With Stillinger-Weber (force field), we obtain for CdHgTe₂ (P4̄m2) a Hill-averaged shear modulus G_H of 17.07 GPa, an isotropic Young's modulus in the Voigt–Reuss–Hill (VRH) scheme of 45.15 GPa, an energy of mixing ΔE_mix (reference states: CdTe and HgTe, both in space group F4̄3m) of 0.02 meV atom⁻¹, a ν_H of 0.323, a polycrystalline longitudinal sound velocity of 3.059 km/s and an aggregate shear-wave velocity V_S of 1.565 km/s.

With PBEsol+D3, we obtain for the (110) surface of rock-salt BaSe (Fm-3m) (6.9 Å film) an ionization potential (IP) of 3.48 eV. Measurements on BaSe (cubic, Fm-3m) find an ionisation energy of 4.7 eV (298 K, photoelectric threshold).

Calculations on In on the Sn site (In_Sn) (site 3 of 4) in Sn₄S₃Se₅ (P1) (sublattice concentration 1/8) with rev-vdW-DF2 (remark: doubtful: it relaxed to a cell whose proportions differ from the given one's by over 8%) yield a ΔE_sub of 0.41 eV.

With PBE+D3(BJ), we obtain for Al₂InGa₉Se₃S₉ (P31m) an average volume per atom of 22.9 Å3/atom.

With r2SCAN+D3(BJ), we obtain for a 2D slab of InGaSeTe (R3m) (1L) (remark: doubtful) an ionization potential (IP) of 5.16 eV.

With SCAN, we obtain for a neutral missing Ti atom (v_Ti) in TiMo₃N₄ (P6̄m2) (32-atom host supercell) a density of electronic states g(E) within roughly 0.4 eV on either side of the Fermi level of 0.377 states/eV per atom.

With PBEsol, we obtain for a neutral missing Hf atom (v_Hf) (site 2 of 2) in SnHf₂SiO₈ (Imm2) (24-atom host supercell) an average displacement of first-nearest-neighbor atoms away from the defect site of 0.092 Å and a maximum host-atom displacement of 0.185 Å.

With LAK, we obtain for ScVAl₂Sb₂ (F222) a density of electronic states g(E) within roughly 0.4 eV on either side of the Fermi level of 0.521 states/eV per atom.

Calculations on a thin (010)-oriented layer of InGaN₂ (around 12 Å in thickness, indices relative to the ordered structure's axes, outermost In exchanged for Sc) with LDA yield an ionization potential (IP) of 3.78 eV.

With PET-OMAD-S (machine-learned potential), we obtain for Hg4ZnSe5 (R3m) a wavenumber of the lowest-lying optical phonon at the Brillouin zone centre (negative if imaginary) of 16.75 cm-1.

Calculations on the (10-11) surface of SnGe2 (P-3m1) (10.5 Å film, hydrogen-capped) with PBEsol yield a density of electronic states g(E) within roughly 0.2 eV on either side of the Fermi level of 0.041 states/eV per atom.

With r2SCAN, we obtain for PdNiGeSi (Pmn2₁) a density of electronic states g(E) within roughly 0.2 eV on either side of the Fermi level of 0.259 states/eV per atom.

With PBE, we obtain for the (10-11) surface of BaCd2P2 (P-3m1) (3.4 Å film) an electron affinity (EA) of 2.71 eV.

Calculations on a neutral Ti vacancy in cubic SrTiO3 (Pm-3m) (35-atom cell, from the pure elements) with vdW-DF-cx (remark: doubtful: it includes the strain energy of another functional's geometry) yield a ΔE_f of 15.57 eV.

With r2SCAN, we obtain for Bi on the Sb site (Bi_Sb) in AuSb₂ (gold diantimonide) (Pa3̄) (doped with 12.5% bismuth) an a-axis length of 6.764 Å, an average nearest-neighbor distance at the 4-coordinate dopant site of 2.892 Å and a volumetric strain based on volume per atom of 1.388 %.

Calculations on Cs₃SbAsI₉ (P3m1) with HSE06@PBE yield a computed bandgap of 1.98 eV.

With PBE, we obtain for the (010) surface of MoSi2C3 (Imm2) (9.7 Å film) an average nearest-neighbor distance of 1.849 Å, a slab thickness between the outermost nuclei of 8.137 Å and a shortest interatomic contact of 1.771 Å.

With optB88-vdW, we obtain for ZrSnS4 (Imma) an electron effective mass m* of 0.28 mₑ.

With HSE06@PBE, we obtain for a 2D slab of orthorhombic silicon phosphide (Cmc2₁) (number of layers: 2) a computed bandgap of 2.11 eV. As measured, bulk SiP (Cmc21) has a band gap of 1.71 eV.

Calculations on InGaO₃(0001) (R3̄) (4.7 Å slab) with PBE+D3 yield an ionization potential (IP) of 5.33 eV.

With PBEsol, we obtain for a thin (010)-oriented layer of Ta₂O₅ (tantalum pentoxide) (with a thickness of about 13 Å) an electron affinity (EA) of 4.74 eV.

With PBE, we obtain for Ni substituting for Fe in Fe2TeSO8F2 (C2) (1 in 4) a net μ_spin per cell of 4 Bohr magnetons and a maximum spin magnetic moment on a single atom of 4.105 Bohr magnetons.

Calculations on Zr on the Hf site (Zr_Hf) (next to 2 C and 4 N) in Hf₄CN₃ (Cmmm) (doped with 6.25% zirconium) with rev-vdW-DF2 yield a density of electronic states g(E) within roughly 0.4 eV on either side of the Fermi level of 0.264 states/eV per atom.

With PBEsol, we obtain for Cs₂O₆BrCl(010) (Cm) (6.4 Å slab) an electron affinity (EA) of 2.02 eV.

With r2SCAN, we obtain for diyttrium carbide electride(112̄0) (R3̄m) (7.2 Å slab) a work function φ of 2.81 eV. When Y2C (R-3m) is measured, the work function is 2.9 eV (polycrystal, photoelectron spectroscopy).

With PBEsol, we obtain for Si₂GeSn(010) (Cm) (10.3 Å slab) a density of electronic states g(E) within roughly 0.2 eV on either side of the Fermi level of 0.406 states/eV per atom.

With PET-OMat-S (machine-learned potential), we obtain for TaNb₅C₂N₄ (Cm) a Hill-averaged shear modulus G_H of 153.3 GPa, an isotropic Young's modulus in the Voigt–Reuss–Hill (VRH) scheme of 388.6 GPa, an ω_max(Γ) of the simulation cell of 710.4 cm-1, an energy of mixing ΔE_mix (reference states: Ta₃CN₂ and Nb₃CN₂, both in space group Amm2) of -5.102 meV atom⁻¹, a ν_H of 0.268 and a polycrystalline longitudinal sound velocity of 7.567 km/s.

With PBE, we obtain for the (101̄0) face of zincite (zinc oxide) (11.4 Å slab) an electron affinity (EA) of 4.87 eV. When it is measured, the electron affinity is 4.6 eV ((10-10) face).

With PBE, we obtain for β-iron monoboride(001) (Pnma) (5.9 Å slab) (remark: doubtful: it includes the strain energy of another functional's geometry) a surface energy σ of 2.73 J/m^2.

With PBEsol, we obtain for Al₆P₃Sb₂As(100) (C2) (12.3 Å slab) a computed bandgap of 0.84 eV.

With r2SCAN, we obtain for P substituting for Si (site 2 of 3) in GeSi5C5Sn (R3) (1 in 10) a ΔE_sub of 1.25 eV.

Calculations on Zn on the Al site (Zn_Al) in Ag₆AlBi (Pmm2) (sublattice concentration 1/4) with r2SCAN yield a ΔE_sub of 0.10 eV.